tetragonal Zr2CN in P4/mmm, No. 123, under +3.6% shear between [110] and [001] by PBEsol => density of states within about 0.4 eV of the Fermi energy 0.259 states/eV per atom, energy difference ΔE with respect to the unstrained lattice 7.973 meV/atom, shear stress τ 5.783 GPa
rhombohedral Sc2In2GaN5 in R3m, No. 160 by BLYP => atomic volume 12.4 Å3/atom
La2BiSb3 in Aem2, -1% biaxial strain in the (001) plane by PET-MAD-S 1.6 (machine-learned potential) => atomic volume 31.0 Å3/atom
tetragonal Pt2ZnAg in P4/mmm, No. 123 by PBE (remark: doubtful) => average vF 5.445 10⁵ m/s
rhombohedral InFe3O6 in R3, No. 146 by PBEsol => E_form -1.38 eV atom⁻¹
cubic P2O3 in Fd-3m, No. 227 by HSE06@PBE => computed E_gap 5.45 eV
Co3S4 in Fd-3m, +0.75% uniaxial strain along [001] by PBEsol => atomic volume 13.7 Å3/atom [measured: unstrained Co3S4 (Fd-3m): volume = 14.91 Å³/atom (diffraction)]
orthorhombic Ba4MgZnAs4 in I222, No. 23, (001) plane strained biaxially by -2.25% by PBE => harmonic mean of the directional hole effective masses 0.488 m_e, energy difference ΔE with respect to the unstrained lattice 8.059 meV/atom, average in-plane stress (σxx + σyy)/2 (tensile > 0) -1.831 GPa
rutile-type VF2, (001) plane strained biaxially by -0.5% by HSE03 => maximum atom-resolved spin moment 2.731 μ_B
monoclinic B6N5P in Cm, No. 8, (010) plane strained biaxially by +1% by PBEsol => atomic volume 6.9 Å3/atom
hexagonal MoSeTe in P6_3mc, No. 186, (0001) plane strained biaxially by -1.6% by PBEsol0 => computed smallest direct gap 2.525 eV
L12 Pd3Fe in Pm-3m, No. 221 by LDA => density of states within about 0.2 eV of the Fermi energy 1.011 states/eV per atom, average vF 2.782 10⁵ m/s, spin polarisation of the electronic states near the Fermi level -46.49 %, maximum atom-resolved spin moment 3.141 μ_B [measured: ordered moment = 3 μB (for Fe, atomically ordered, neutron diffraction)]
rhombohedral Rb6OBr4 in R-3c, No. 167 by HSE06@PBE => computed smallest direct gap 3.063 eV
SrCr2Si2O8 in P-3c1 by PBE+U => maximum atom-resolved spin moment 2.880 μ_B
tetragonal Bi2CdS4 in I-42d, No. 122, at p = 8 GPa by PET-OMat-S (machine-learned potential) => atomic volume 20.4 Å3/atom
trigonal Ga3P2As in P3m1, No. 156 by PET-MAD-S 1.6 (machine-learned potential) => atomic volume 21.1 Å3/atom